Formula & Symmetry & System & Functional & Mean atomic volume [A^3/atom] & experiment \\
\hline
InAlN2 & R-3m & - & GGA-PBEsol & 10 & - \\
SnZnCdO$_{4}$ & Pmma & -0.8% biaxial strain in the (001) plane & SevenNet-0 (machine-learned potential) & 13 & - \\
Cd$_{2}$SeTe & P3m1 & - & MACE-MPA-0 (machine-learned potential) & 34 & - \\
GeSc$_{2}$Se$_{2}$Te$_{2}$ & I$\bar{4}$m2 & +0.75% biaxial strain in the (001) plane & GGA-PBEsol & 26 & - \\
Ge$_{4}$Si & C2/m & +1.6% biaxial strain in the (100) plane & Tersoff (force field) & 23 & - \\
Dion–Jacobson layered perovskite Nb$_{2}$LaCsO$_{7}$ & - & +1.5% uniaxial strain along [001] & GGA-PBEsol & 16 & unstrained Nb2LaCsO7 (P4/mmm): volume 15.49 Å³/atom (296 K, diffraction) \\
L12 Pd$_{3}$La & Pm$\bar{3}$m & - & GGA-PBE & 19 & volume 18.89 Å³/atom (diffraction) \\
Al$_{3}$BiO$_{6}$ & Pm & - & SevenNet-l3i5 (machine-learned potential) & 15 & - \\
NbZrO$_{4}$ & P$\bar{4}$m2 & +1.5% biaxial strain in the (001) plane & optB88-vdW & 11 & - \\
Ti$_{2}$LaNaO$_{6}$ & Fm$\bar{3}$m & at 12 GPa & GGA-PBE & 11 & - \\
Cd$_{2}$STe & P$\bar{4}$m2 & - & GGA-PBE & 31 & - \\
ordered InGa0.5Al0.5O3 & R3, #146 & -1.5% (0001) biaxial strain & SevenNet-0 (machine-learned potential) & 11 & - \\
Al$_{4}$NP$_{2}$As & Amm2 & at 8 GPa & PET-OMat-S (machine-learned potential) & 17 & - \\
MoTiCaO$_{6}$ & P312 & -2% uniaxial strain along [0001] & r²SCAN & 12 & - \\
Li$_{4}$SiGeO$_{6}$ & Cm & +1.2% uniaxial strain along [001] & PET-OMat-S (machine-learned potential) & 11 & - \\
TaNbO5 & Pm & - & GGA-PBE & 14 & - \\